We ran PBE on hexagonal ZnS and found that its mean atomic volume is 20.1 Å^3/atom. When it is measured, the volume is 19.81 Å³/atom (diffraction).

When Mo1 N2 V1 [P6$_3$/mmc, no. 194] (on the lattice of CrMoN2) is calculated with PBE, the density of electronic states g(E) within roughly 0.2 eV on either side of the Fermi level is 0.299 states/eV per atom.

We ran HSE06 on C2 Si1 Sn1 [P$\bar{4}$m2, no. 115] (+1.6% uniaxial strain along [100]) and found that its calculated bandgap is 1.98 eV.

We ran BLYP on Cd1 Cu2 O4 W1 [I4mm, no. 107] (at 16 GPa) (remark: doubtful) and found that its mean atomic volume is 11.9 Å^3/atom.

When O6 Pb2 Sc1 Ta1 [P4/mmm, no. 123] is calculated with LDA, the lowest optical phonon frequency at Γ (imaginary shown as negative) is -113.8 cm⁻¹.

We ran vdW-DF on T2-V$_5$B$_2$Si and found that its density of electronic states g(E) within roughly 0.4 eV on either side of the Fermi level is 0.485 states/eV per atom.

When In4 S1 Te3 [Cmmm, no. 65] (+1.6% biaxial strain in the (001) plane) is calculated with PBE (remark: doubtful: the gap is so narrow that the bands may be inverted), the CBM effective mass is 0.29 m₀.

We ran revTPSS on Cr1 Mo1 Sb4 [P2/m, no. 10] (remark: doubtful: it includes the strain energy of another functional's geometry) and found that its heat of formation is 0.10 eV/atom.

We ran WC on Ge1 Si5 V1 W2 [Cm, no. 8] and found that its density of electronic states g(E) within roughly 0.2 eV on either side of the Fermi level is 0.326 states/eV per atom.

When Al1 In2 Sb3 [P3m1, no. 156] is calculated with r2SCAN, the calculated bandgap is 0.64 eV.

When an ultrathin sheet of Ga2 Se1 Te1 (+4.5% uniaxial strain along a shortest lattice vector, other dimensions held) is calculated with r2SCAN (remark: doubtful), the E$_{vac}$ − E$_{VBM}$ is 5.93 eV.

We ran PBEsol on Ge1 O8 Si3 [P$\bar{4}$, no. 81] (+0.8% biaxial strain in the (001) plane) and found that its lattice parameter a is 5.010 Å, its unit cell dimension c is 7.404 Å, its density ρ is 2.546 g/cm3, its average distance from each atom to its closest neighbor is 1.635 Å, its minimum distance from O to its nearest neighbors is 1.626 Å and its longest O bond length in the first coordination shell is 1.736 Å.

When HgZnSn2O6 [R3] (+2.4% biaxial strain in the (0001) plane, other dimensions held) is calculated with PBEsol (remark: doubtful), the hole eff. mass (directional harmonic avg.) is 3.668 m₀.

We ran PBE on LaCuAl3 [I4mm] (on the lattice of LaAuAl3) (remark: without LO-TO splitting) and found that its top zone-centre optical mode is 289 cm⁻¹.

We ran PBEsol on Al1 Sb2 Tl1 [P$\bar{4}$m2, no. 115] (+1.5% shear strain between [100] and [001]) and found that its E(ε) − E(0) is 0.600 meV/atom and its shear stress is 0.392 GPa.

When Ni4 O8 Si1 Ti1 [F$\bar{4}$3m, no. 216] is calculated with PBE, the magnetic moment per atom is 0.57 Bohr magnetons per atom.

When Hg1 Se1 Te1 Zn1 [R3m, no. 160] (+1% uniaxial strain along [11-20]) is calculated with Stillinger-Weber (force field), the mean atomic volume is 28.3 Å^3/atom.

We ran HSE06 on Mg2 O3 Zn1 [P$\bar{3}$m1, no. 164] and found that its calculated bandgap is 4.64 eV.

When Mn1 Zn1 [Pm$\bar{3}$m, no. 221] (-1% biaxial strain in the (110) plane) is calculated with PBEsol, the density of electronic states g(E) within roughly 0.2 eV on either side of the Fermi level is 0.513 states/eV per atom, the average Fermi velocity is 2.820 10⁵ m/s, the electron spin polarization in an energy window around E$_F$ is -56.35 %, the largest single-site spin moment (m$_{max}$) is 2.763 Bohr magnetons, the E(ε) − E(0) is 2.558 meV/atom and the average in-plane normal stress (+ tensile, − compressive) is -3.201 GPa. Measurements on unstrained Mn0.50Zn0.50 (alloy, β1, CsCl type, Pm-3m) find an ordered moment of 3.4 μB (for Mn, canted, total Mn moment, neutron diffraction).

We ran PBE on Na2Be3S4 [P-6m2] (+2.4% biaxial strain in the (0001) plane, other dimensions held) (remark: doubtful) and found that its hole eff. mass (directional harmonic avg.) is 0.801 m₀.

We ran PBE on B1 Lu1 Ni4 [P6/mmm, no. 191] and found that its largest single-site spin moment (m$_{max}$) is 0.000 Bohr magnetons.

We ran SCAN on Y2AlVO7 [Cm] (remark: doubtful) and found that its hole eff. mass (directional harmonic avg.) is 5.990 m₀.

We ran r2SCAN on TiMo3CN3 [P3m1] (+0.8% biaxial strain in the (0001) plane) and found that its strain component in the direction normal to (0001) is -0.365 %.

When Na2 S4 W1 Zr1 [P$\bar{6}$m2, no. 187] is calculated with SCAN, the density of electronic states g(E) within roughly 0.2 eV on either side of the Fermi level is 0.584 states/eV per atom.